{"compound": "cubic ZrNbV4", "space_group": "F-43m", "system": "under uniaxial strain of +0.5% in the [111] direction", "method": "PET-OMAD-S (machine-learned potential)", "strain energy [meV/atom]": 0.015, "uniaxial stress (tension positive) [GPa]": 0.114}
{"compound": "CdO", "space_group": "Fm-3m", "system": "-2.25% biaxial strain in the (110) plane", "experimental value": "unstrained CdO (Fm-3m): volume = 12.94 Å³/atom (diffraction)", "method": "mBEEF", "atomic volume [Å3/atom]": 13}
{"compound": "rhombohedral As4Se3", "space_group": "R-3m", "system": "4.5 GPa", "method": "r2SCAN+D3(BJ)", "lattice parameter a [Å]": 3.719, "lattice constant c [Å]": 36.34, "calculated density [g/cm³]": 6.141, "average nearest-neighbor distance ⟨dNN⟩ [Å]": 2.587, "distance from selenium to the closest atom in its first coordination shell [Å]": 2.589, "d_max from Se to its first coordination shell [Å]": 2.742}
{"compound": "ScMnAu4", "space_group": "P4/mmm", "method": "r2SCAN meta-GGA", "DOS near EF (about ±0.4 eV) [states/eV per atom]": 0.334, "spin polarisation of the electronic states near the Fermi level [%]": 0.97, "maximum spin magnetic moment on a single atom [μ_B]": 4.279}
{"compound": "tetragonal CoGa2Se4", "space_group": "I-42m", "method": "DFT (PBEsol)", "maximum spin magnetic moment on a single atom [μ_B]": 2.028}
{"compound": "trigonal Ga3AlN3P", "space_group": "P3m1", "method": "HSE06 hybrid DFT", "single-crystal elastic constant C33 [GPa]": 327.1, "single-crystal elastic constant C44 [GPa]": 69.50, "Poisson's ratio (Voigt–Reuss–Hill average)": 0.274, "empirical Vickers hardness estimate [GPa]": 12.13, "polycrystalline P-wave velocity [km s⁻¹]": 7.292, "transverse wave speed cT in a polycrystalline solid [km s⁻¹]": 4.069}
{"compound": "hexagonal Pd3Zn", "space_group": "P-6m2", "method": "r2SCAN meta-GGA", "ab-plane ρ × λ [10⁻¹⁶ Ω m²]": 7.818, "ρλ along the c-axis [10⁻¹⁶ Ω m²]": 15.52}
{"compound": "tetragonal VPdNi2Ge2", "space_group": "P4mm", "method": "r2SCAN meta-GGA", "DOS near EF (about ±0.2 eV) [states/eV per atom]": 0.864}